Simulation summary

Task: estimate the PBE+D3(BJ) result for Cl2InP2V [#6].
Answer: maximum site-projected spin moment 1.749 Bohr magnetons

Q: What does DFT (r2SCAN) give for CrFeAlSb [P21] (+2% uniaxial strain along [001])?
A: The maximum site-projected spin moment is 2.612 Bohr magnetons.

Task: estimate the HSE03 result for CoNiTi2O6 [R3] (+2.4% uniaxial strain along [0001]) (remark: not the ground state).
Answer: maximum site-projected spin moment 2.591 Bohr magnetons

Q: What does DFT (r2SCAN) give for Ba2FeTaO6 (barium iron tantalate) [#225]?
A: The maximum site-projected spin moment is 4.130 Bohr magnetons.

Q: What does DFT (PBE) give for cubic SrVO3 [Pm-3m] (at 12 GPa) (remark: doubtful)?
A: The maximum site-projected spin moment is 0.242 Bohr magnetons.

Task: estimate the DFT (PBE) result for Mn3SSe2 [#12] (+1.5% biaxial strain in the (010) plane).
Answer: maximum site-projected spin moment 4.117 Bohr magnetons

Experiment gives MnSO4 (Cmcm) an ordered moment of 4.8 μB (for Mn, at 4.2 K, by neutron diffraction, on a polycrystal).
Task: estimate the DFT (r2SCAN) result for MnSO4 [Cmcm].
Answer: maximum site-projected spin moment 4.610 Bohr magnetons

Q: What does PBE+U give for Ca2O8Si2V [#100]?
A: The maximum site-projected spin moment is 1.040 Bohr magnetons.

Q: What does DFT (r2SCAN) give for Be2CoFO3 [#167]?
A: The maximum site-projected spin moment is 2.950 Bohr magnetons.

Q: What does PBE+U give for RbNa2MnF5 [P4/mbm]?
A: The maximum site-projected spin moment is 4.610 Bohr magnetons.

As measured, CaCoSi2O6 (C2/c) has an ordered moment of 3.3 μB (for Co, neutron powder diffraction).
Task: estimate the PBEsol+U result for CaCoSi2O6 [C2/c].
Answer: maximum site-projected spin moment 2.656 Bohr magnetons

Q: What does hybrid DFT (HSE06) give for Cr2N8Ta5W [#12]?
A: The maximum site-projected spin moment is 2.022 Bohr magnetons.

Task: estimate the DFT (PBE) result for CuEuP [#194].
Answer: maximum site-projected spin moment 6.537 Bohr magnetons

Q: What does DFT (PBE) give for Zr10V3Ge [P63/mmc]?
A: The maximum site-projected spin moment is 0.000 Bohr magnetons.

Task: estimate the DFT (r2SCAN) result for AlBiFe2O6 [#12] (remark: not the ground state).
Answer: maximum site-projected spin moment 2.541 Bohr magnetons

Task: estimate the DFT (r2SCAN) result for Fe2KO3 [#12].
Answer: maximum site-projected spin moment 4.100 Bohr magnetons